Calculated properties

| Crystal | Symmetry | System | experiment | Functional | Result |
|---|---|---|---|---|---|
| TeS2 | R-3m | -1% biaxial strain in the (0001) plane | - | vdW-DF3-opt2 | lowest q = 0 optical phonon frequency ν_opt (minus sign if imaginary) 116.0 cm^-1 |
| ZrCrN | P4/nmm | - | - | DFT-LDA | volume 12 Å³/atom |
| YSbO₄ | I4₁/a | - | - | r²SCAN+D3(BJ) | lowest q = 0 optical phonon frequency ν_opt (minus sign if imaginary) 91.50 cm^-1; mean electronic dielectric constant ε∞ 4.082; long-wavelength index of refraction (isotropic average) 2.021; linear birefringence (e-ray index minus o-ray index) -0.036 |
| InAl2BN4 | P-42m | at 5 GPa | - | r²SCAN | volume 10 Å³/atom |
| NaYIn₂Br₆ | R3 | - | - | DFT-LDA | volume 31 Å³/atom |
| wolframite-type scandium niobate | P2/c | [001] axis strained uniaxially by +1% | ScNbO4 (P2/c): optical gap 4.8 eV (from a fit with excitons, not a Tauc plot, at room temperature, by diffuse reflectance, on a powder) | HSE | theoretical energy band gap 5.2 eV |
| In3GaS4Te2 | Cm | - | - | GGA-PBEsol | G_VRH 12.13 GPa; VRH Young's modulus 29.98 GPa; maximum zone-centre phonon frequency ω_max of the modelled cell 351.9 cm^-1; ΔH_mix relative to Ga₂S₂Te (I41md) and In₂S₂Te (I41md) -0.798 meV per atom; VRH Poisson's ratio 0.236; isotropic aggregate VP 2.800 km s⁻¹ |
| In₄AsBi₃ | P4̄3m | lattice fixed to that of Ga₄AsBi₃ | - | HSE | lowest q = 0 optical phonon frequency ν_opt (minus sign if imaginary) -34.94 cm^-1 |
| paraelectric barium aluminate | - | - | volume 14.82 Å³/atom (diffraction) | MACE-MPA-0 (machine-learned potential) | volume 15 Å³/atom |
| Sr₂YAuO₆ | Fm3̄m | lattice fixed to that of Ba₂YAuO₆ | - | HSE | theoretical minimum direct band gap 3.310 eV |
| Cs₂Ac₂Se₃S | Pm | - | - | HSE | theoretical energy band gap 3.2 eV |
| InSbS₂ | P4/mmm | - | - | r²SCAN | D_calc 5.375 g/cm^3; average nearest-neighbour interatomic distance 2.799 Å; length of lattice vector a 4.074 Å; c 5.598 Å; average distance from the S site to its 6 nearest neighbors 2.853 Å |